Within HSE06 hybrid DFT, Ba5Ti4O11(O2)2 [C2/m] is found to have a calculated minimum direct energy gap of 2.95 eV.
MnCo [P4/mmm] was studied in r2SCAN meta-GGA, where its volume equals 12.2 Å³/atom.
CuNi4Co4Ga3O16 [P-4m2] was studied in r2SCAN meta-GGA, where its volume equals 9.6 Å³/atom.
TlO(OH) [R3m] was studied in r²SCAN+rVV10, where its exfoliation energy per unit area equals 63.6 meV/Å² and its exfoliation energy without dispersion correction equals 49.1 meV/Å².
The (10-110) surface of Ti5CN4 [R-3m] was studied in r2SCAN meta-GGA (remark: on (1 0 −1 10), N next to Ti, H to N), where its DFT-r2SCAN energy of side-by-side NH3 dissociation products equals 0.16 eV.
Within r2SCAN meta-GGA, NASICON-type NaTi2(AsO4)3 is found to have a r2SCAN electronic dielectric constant of 3.66.
Within vdW-DF3-opt2, rhombohedral YInSe3 [R3m, #160] is found to have a volume of 28.4 Å³/atom.
Within r²SCANh, tetragonal CuCdGeO4 [P4122, #91] is found to have a calculated electronic band gap of 2.15 eV.
monoclinic La23MoO24(O2)12 [Pm, #6] was studied in r2SCAN meta-GGA, where its volume equals 15.4 Å³/atom.
Within r2SCAN meta-GGA, tetragonal Ta3Re2 [I4/mmm, #139] is found to have a magnetization M of 0.00 μB per atom.
type-VIII clathrate tin was studied in r²SCAN+rVV10, where its volume equals 38.2 Å³/atom. When Sn (I41/amd) is measured, the volume is 27.05 Å³/atom (diffraction).
Within r2SCAN meta-GGA, monoclinic La11Cr4ThN20 [Cm, #8] is found to have a volume of 14.7 Å³/atom.
Within HSE06 hybrid DFT, hexagonal Mg4CdS5 [P63/mmc, #194] is found to have a calculated minimum direct energy gap of 3.75 eV and a calculated E_g^SOC of 3.50 eV.
monoclinic Na2Sr4(O2)5 [C2/m, #12] was studied in r2SCAN meta-GGA, where its shear elastic modulus equals 37 GPa and its Young's modulus equals 95 GPa.
orthorhombic CaMgGe [Pnma, #62] was studied in r2SCAN meta-GGA, where its bulk modulus K equals 51 GPa.
The (110) surface of NbFe2Ni8Ga5 [P4/mmm] was studied in r2SCAN meta-GGA, where its γ_surf equals 1.61 J/m2.